Task: estimate the SevenNet-0 (machine-learned potential) result for La2GaAlO6 [C2/m] (remark: without LO-TO splitting).
Answer: highest-frequency Γ mode without LO–TO splitting 693 cm-1

Task: estimate the PBE result for AlIn [P4/mmm] (+1.5% uniaxial strain along [001]) (remark: without LO-TO splitting).
Answer: highest-frequency Γ mode without LO–TO splitting 192 cm-1

Task: estimate the MACE-MPA-0 (machine-learned potential) result for SrCaVO4 [I4mm] (remark: without LO-TO splitting).
Answer: highest-frequency Γ mode without LO–TO splitting 529 cm-1

Task: estimate the PET-OMat-S (machine-learned potential) result for AlFeO$_3$ [R32, #155] (under 2 GPa) (remark: without LO-TO splitting).
Answer: highest-frequency Γ mode without LO–TO splitting 675 cm-1

Q: What does PET-OMAD-S (machine-learned potential) give for Sr$_2$RbAsI$_2$ [P-6m2, #187] (remark: without LO-TO splitting)?
A: The highest-frequency Γ mode without LO–TO splitting is 180 cm-1.

Task: estimate the MACE-MPA-0 (machine-learned potential) result for GdSeS [P4/nmm] (remark: without LO-TO splitting).
Answer: highest-frequency Γ mode without LO–TO splitting 230 cm-1

Q: What does MACE-MPA-0 (machine-learned potential) give for NbV$_4$N$_5$ [R-3m, #166] (remark: without LO-TO splitting)?
A: The highest-frequency Γ mode without LO–TO splitting is 460 cm-1.

Task: estimate the SevenNet-0 (machine-learned potential) result for NiMoSi [F-43m, #216] (remark: without LO-TO splitting).
Answer: highest-frequency Γ mode without LO–TO splitting 285 cm-1

Q: What does PBEsol give for cubic BaTiO3 [Pm-3m] (remark: without LO-TO splitting)?
A: The highest-frequency Γ mode without LO–TO splitting is 466 cm-1.
Experiment gives BaTiO3 (P4mm) a highest zone-centre phonon of 515 cm⁻¹ (single crystal, Raman).

Q: What does PET-OMat-S (machine-learned potential) give for RuMoSe$_2$Te$_2$ [P2/m, #10] (remark: without LO-TO splitting)?
A: The highest-frequency Γ mode without LO–TO splitting is 236 cm-1.

Q: What does PBEsol give for SnOsSe [Pmn2$_1$, #31] (remark: without LO-TO splitting)?
A: The highest-frequency Γ mode without LO–TO splitting is 278 cm-1.

Q: What does PET-OMat-S (machine-learned potential) give for Zn$_2$Mg$_2$TeSe$_3$ [R3m, #160] (remark: without LO-TO splitting)?
A: The highest-frequency Γ mode without LO–TO splitting is 322 cm-1.

Task: estimate the r²SCAN result for half-Heusler ScPdSb [F-43m] (remark: without LO-TO splitting).
Answer: highest-frequency Γ mode without LO–TO splitting 216 cm-1

Q: What does MACE-MPA-0 (machine-learned potential) give for AlIn$_2$As$_2$Sb [P3m1, #156] (-2.4% biaxial strain parallel to (0001), zero out-of-plane strain) (remark: without LO-TO splitting)?
A: The highest-frequency Γ mode without LO–TO splitting is 335 cm-1.

Task: estimate the PBE result for 2H-silicon carbide (under 5 GPa) (remark: without LO-TO splitting).
Answer: highest-frequency Γ mode without LO–TO splitting 837 cm-1
In the lab, SiC (3C (zinc blende), F-43m) at ambient pressure shows a highest zone-centre phonon of 797.5 cm⁻¹ (292 K, FTIR reflectance).

Q: What does PET-OMat-S (machine-learned potential) give for CuNa$_2$ClBr$_2$ [P3m1, #156] (remark: without LO-TO splitting)?
A: The highest-frequency Γ mode without LO–TO splitting is 217 cm-1.

Q: What does LDA give for zinc-blende AlP [F-43m] (remark: without LO-TO splitting)?
A: The highest-frequency Γ mode without LO–TO splitting is 441 cm-1.
As measured, AlP (F-43m) has a zone-centre TO phonon of 13.2 THz.

Task: estimate the PBEsol result for Zn$_2$STe [P3m1, #156] (-2.25% biaxial strain parallel to (11-20), zero out-of-plane strain) (remark: without LO-TO splitting).
Answer: highest-frequency Γ mode without LO–TO splitting 320 cm-1

Task: estimate the PBEsol result for hexagonal hafnium diboride (under 4 GPa) (remark: without LO-TO splitting).
Answer: highest-frequency Γ mode without LO–TO splitting 838 cm-1

Q: What does MACE-MPA-0 (machine-learned potential) give for Al$_2$InScSe$_6$ [R3, #146] (remark: without LO-TO splitting)?
A: The highest-frequency Γ mode without LO–TO splitting is 266 cm-1.

Q: What does PET-OMat-S (machine-learned potential) give for TaNbAl6 [C2/m] (remark: without LO-TO splitting)?
A: The highest-frequency Γ mode without LO–TO splitting is 350 cm-1.

Task: estimate the SevenNet-0 (machine-learned potential) result for Cd$_2$SnSeTe$_2$ [Imm2, #44] (remark: without LO-TO splitting).
Answer: highest-frequency Γ mode without LO–TO splitting 110 cm-1

Q: What does PBEsol give for defect chalcopyrite mercury thiogallate (+2% uniaxial strain parallel to [001]) (remark: without LO-TO splitting)?
A: The highest-frequency Γ mode without LO–TO splitting is 359 cm-1.

Task: estimate the PET-OMat-S (machine-learned potential) result for Ni$_7$Si$_4$ [P-6m2, #187] (remark: without LO-TO splitting).
Answer: highest-frequency Γ mode without LO–TO splitting 426 cm-1

Task: estimate the PBEsol result for rock-salt ZnTe [Fm-3m] (remark: without LO-TO splitting).
Answer: highest-frequency Γ mode without LO–TO splitting 84 cm-1
Measurements on ZnTe (F-43m) find a highest zone-centre phonon of 176.8 cm⁻¹ (inelastic neutron scattering at room temperature).

Task: estimate the r²SCAN result for AgMg [Pm-3m, #221] (remark: without LO-TO splitting).
Answer: highest-frequency Γ mode without LO–TO splitting 207 cm-1

Task: estimate the LDA result for half-Heusler NiScSb (remark: without LO-TO splitting).
Answer: highest-frequency Γ mode without LO–TO splitting 256 cm-1

Q: What does PBEsol give for Ca$_2$Sr$_2$As$_2$O [Imm2, #44] (in the Sr$_2$Ca$_2$Sb$_2$O lattice) (remark: without LO-TO splitting)?
A: The highest-frequency Γ mode without LO–TO splitting is 337 cm-1.

Q: What does PET-OMat-S (machine-learned potential) give for Mn$_4$WVHf$_2$ [R-3m, #166] (remark: without LO-TO splitting)?
A: The highest-frequency Γ mode without LO–TO splitting is 266 cm-1.

Q: What does r²SCAN give for SnSi$_3$ [R-3m, #166] (in the GeSi$_3$ lattice) (remark: without LO-TO splitting)?
A: The highest-frequency Γ mode without LO–TO splitting is 563 cm-1.

Q: What does PBEsol give for wurtzite InN [P63mc] (+1.5% biaxial strain in the (0001) plane, other dimensions held) (remark: without LO-TO splitting)?
A: The highest-frequency Γ mode without LO–TO splitting is 539 cm-1.
In experiments on InN (F-43m), the highest zone-centre phonon is 457 cm⁻¹ (film, Raman scattering).

Q: What does r²SCAN give for Nb$_3$Ta$_2$N$_5$ [P-6m2, #187] (-2.25% biaxial strain parallel to (0001), zero out-of-plane strain) (remark: without LO-TO splitting)?
A: The highest-frequency Γ mode without LO–TO splitting is 673 cm-1.